Calculated properties

Q: What does GGA-PBEsol give for Ga<sub>2</sub>InN<sub>6</sub>Sc<sub>3</sub> (#8)?
A: The V/N is 11 Å^3/atom.

Q: What does HSE06@PBE give for the magnesium dicarbide(001) surface (#139) (5.6 Å thick)?
A: The theoretical band gap is 4.6 eV.

Task: estimate the HSEsol result for the AlGaO<sub>3</sub>(100) surface (#31) (10.7 Å thick) (remark: doubtful: the cells may differ in a second way, such as a distortion that only some of them made, so their differences needn't come from the stated change).
Answer: theoretical direct band gap 4.194 eV
Experimentally, AlGaO3 (alloy, R-3c) has a band gap of 6.45 eV (film, XPS energy-loss onset).

Task: estimate the GGA-PBE result for strontium replacing lanthanum in alpha-ThSi2-type lanthanum disilicide (1-in-10 replacement) (remark: doubtful: it includes the strain energy of another functional's geometry).
Answer: substitution energy E<sub>sub</sub> 0.9 eV

Q: What does GGA-PBE give for HfSi2N4 (Pm) (remark: doubtful: it includes the strain energy of another functional's geometry)?
A: The E<sub>form</sub> is -1.1 eV/atom.

Task: estimate the LDA result for a neutral silicon vacancy in wurtzite carborundum (cell size N<sub>atoms</sub> = 36) (remark: doubtful).
Answer: total spin moment per cell 0.222 μ_B and largest atomic spin magnetic moment 0.259 μ_B

Q: What does MACE-MPA-0 (machine-learned potential) give for Ti7CN6 (R-3m)?
A: The E<sub>form</sub> is -1.7 eV/atom.

Q: What does GGA-PBE give for the Fe<sub>2</sub>GdSb<sub>2</sub>(101) surface (#139) (3.8 Å thick)?
A: The surface energy γ is 0.8 J/m2.

Q: What does SCAN give for a film, in (001) orientation, of tantalum(IV) carbide (thickness t ≈ 9 Å)?
A: The theoretical band gap is 0.0 eV.

Task: estimate the r²SCAN result for the Ge<sub>2</sub>IrNi(010) surface (#11) (3.6 Å thick).
Answer: DOS within ~0.2 eV of E<sub>F</sub> 0.613 states/eV per atom

Q: What does PBE+D3(BJ) give for a freestanding sheet of SbScSeTe<sub>2</sub> (#8) (layer count 2)?
A: The cleaving energy is 0.4 J/m2.

Q: What does GGA-PBE give for a neutral germanium-on-silicon antisite defect (site 4 of 5) in Ge<sub>6</sub>Si<sub>5</sub>Sn (#6) (cell size N<sub>atoms</sub> = 24)?
A: The mean outward NN displacement Δr around the defect is 0.040 Å and the maximum host-atom displacement Δr<sub>max</sub> is 0.045 Å.

Task: estimate the GGA-PBEsol result for the (001) surface of AuSn2 (I4/mmm) (6.5 Å film).
Answer: ⟨d<sub>NN</sub>⟩ 2.959 Å, geometric slab thickness excluding atomic radii 3.704 Å and shortest nearest-neighbor distance 2.959 Å

Q: What does rev-vdW-DF2 give for a neutral lead-on-sulfur antisite defect (4-fold site) in PbS<sub>2</sub>Zn (#186) (cell size N<sub>atoms</sub> = 32)?
A: The maximum host-atom displacement Δr<sub>max</sub> is 0.382 Å.

Q: What does GGA-PBEsol give for the GeO<sub>4</sub>Ti(010) surface (#65) (13.0 Å thick)?
A: The EA is 6.6 eV.

Q: What does GGA-PBE give for the PtSiZr(110) surface (#216) (10.8 Å thick)?
A: The surface energy γ is 2.0 J/m2.